First-principles data

[r²SCAN+U] monoclinic CoMnF4 (No. 10): maximum on-site magnetic moment = 4.28 μ_B, spontaneous magnetization = 0.63 T, E(lowest non-FM order) − E(FM) = -11 meV per magnetic atom
[r²SCAN+rVV10] cubic silver chromium disulfide (No. 227): cell volume per atom = 17.0 Å³/atom; vs measured: AgCrS2 (R3m): volume = 18.11 Å³/atom (diffraction)
[PBE] trigonal SrB2O3F2 (No. 157): enthalpy of formation = -2.93 eV per atom
[r2SCAN] tetragonal SmMn4Al8 (No. 139): enthalpy of formation = -0.36 eV per atom
[HSE06] monoclinic Hg3Te2Se (No. 5): theoretical direct band gap = 1.15 eV
[DD-r²SCANH with spin-orbit coupling] tetragonal argentic fluoride (No. 140): theoretical band gap Eg = 2.11 eV; vs measured: AgF2 (alpha-AgF2, Pbca): band gap = 2.2 eV (ceramic, spectroscopic ellipsometry)
[r²SCAN+rVV10] monoclinic Tl2AgVS4 (No. 15): magnetic moment per atom = 0.00 Bohr magnetons per atom
[PBEsol] monoclinic SrLaRu4As4 (No. 12): enthalpy of formation = -0.72 eV per atom
[r2SCAN] RhPt2 (Pnma) (remark: the magnetic order is undecided): maximum on-site magnetic moment = 0.85 μ_B, spontaneous magnetization = 0.41 T, absolute spin polarisation at the Fermi level = 12 %, E(lowest non-FM order) − E(FM) = 3 meV per magnetic atom
[PBE] monoclinic niobium diarsenide (No. 12): cell volume per atom = 18.4 Å³/atom; vs measured: volume = 18.01 Å³/atom (295 K, diffraction)
[DD-RSH-CAM with spin-orbit coupling] rhombohedral BiSiS3 (No. 148): theoretical DD-RSH-CAM Eg(min. direct) − Eg(fundamental) = 0.00 eV
[HSE06] reidite-type hafnium(IV) silicate: theoretical direct band gap = 6.89 eV
[HSE06] monoclinic Rb3BAs2 (No. 15): theoretical band gap Eg = 2.12 eV
[HSE06] RbPbSbF6 (Imm2): theoretical direct band gap = 5.52 eV
[HSE06] tetragonal MgCdGe2P4 (No. 82): theoretical band gap Eg = 2.14 eV
[PBE] orthorhombic TiMo8Pt (No. 51): mass density = 10.63 g/cm³, formation energy ΔEcp relative to the most competing phases = 63 meV atom⁻¹, cohesive energy = 6.25 eV per atom, Fermi-level density of states = 0.93 per eV per atom
[r2SCAN] cubic Li7Rh (No. 225): mass density = 2.01 g/cm³, formation energy ΔEcp relative to the most competing phases = 54 meV atom⁻¹, cohesive energy = 2.05 eV per atom, Fermi-level density of states = 0.37 per eV per atom
[r2SCAN] cubic LiSr4Al3N6 (No. 229): magnetic moment per atom = 0.00 Bohr magnetons per atom
[r²SCAN+U] orthorhombic vanadium oxide dichloride (No. 44): spin polarisation of the current along its most favourable direction = 0.0 %, maximal altermagnetic spin-splitting energy = 0.00 eV, average altermagnetic (AM) splitting of opposite-spin bands = 0.000 eV
[r²SCAN+rVV10] orthorhombic FeTa4Te4 (No. 72): magnetic moment per atom = 0.00 Bohr magnetons per atom
[r2SCAN] monoclinic Ca2VReO6 (No. 14): cell volume per atom = 11.2 Å³/atom
[r2SCAN] monoclinic ordered Ba0.5Sr0.5At2 (No. 6): mass density = 5.90 g/cm³, formation energy ΔEcp relative to the most competing phases = 16 meV atom⁻¹
[r²SCAN+U+rVV10] monoclinic CsTi2Cl7 (No. 13): mass density = 3.06 g/cm³, formation energy ΔEcp relative to the most competing phases = -18 meV atom⁻¹
[r²SCAN+rVV10] tetragonal ThOsBr (No. 129): enthalpy of formation = -0.77 eV per atom